Calculated properties

compound & space group & case & observed & functional & remark & result \\
\hline
BaDy2CuO5 & Pnma & - & - & HSEsol & in its own antiferromagnetic order; 4f moments left out & net magnetization 0.00 μB per atom \\
cubic spinel Ga$_2$ZnO$_4$ & - & - & - & PBEsol, at 300 K with vibrations, on the crystal relaxed again in that & - & mean atomic volume 10.5 Å3/atom \\
CdBiO$_2$Cl & No. 11 & - & - & r2SCAN+D3 & - & formation enthalpy -1.42 eV/atom \\
pyrite-type MnSe$_2$ & No. 205 & - & ordered moment = 5 μB (cubic, for Mn, 4.2 K) & HSE06 & - & spin moment at the Mn site 4.49 Bohr magnetons \\
V$_4$KO$_{10}$ & No. 63 & - & a = 3.678, b = 11.612, c = 18.633 Å (diffraction, on the paper's own axes) & HSE06+D3 & - & unit-cell edge length a 3.617 Å; b 11.408 Å; lattice parameter c 18.588 Å \\
SrNa$_2$GeS$_4$ & No. 161 & structure relaxed at the r²SCAN level & band gap = 3.8 eV (powder, optical absorption edge) & B3LYP & - & theoretical bandgap energy 4.12 eV \\
rhombohedral Sb & No. 166 & - & a = 4.31 Å (trigonal) & r2SCAN+rVV10 & - & unit-cell edge length a 4.328 Å; lattice parameter c 11.342 Å \\
InLa$_4$SbS$_9$ & No. 92 & - & a = 10.273, c = 28.312 Å (293 K, diffraction) & r2SCAN+rVV10 & - & unit-cell edge length a 10.283 Å; lattice parameter c 28.308 Å \\
EuPd2Si2 & I4/mmm & - & - & LDA & the same as without the splitting, since it is a metal in LDA & maximum phonon frequency at Γ with the non-analytical term correction 385 cm-1 \\
PbRh & No. 191 & - & a = 5.678, c = 4.428 Å (CoSn type, X-ray diffraction) & LDA & - & unit-cell edge length a 5.619 Å; lattice parameter c 4.400 Å \\
pyrochlore La2Hf2O7 & Fd-3m & - & - & LDA & - & mean atomic volume 13.6 Å3/atom \\
orthorhombic HfSrO$_3$ & No. 62 & structure relaxed at the r²SCAN level & HfSrO3 (Pnma): band gap = 6.1 eV (film, spectroscopic ellipsometry) & CAM-B3LYP & - & theoretical bandgap energy 9.03 eV \\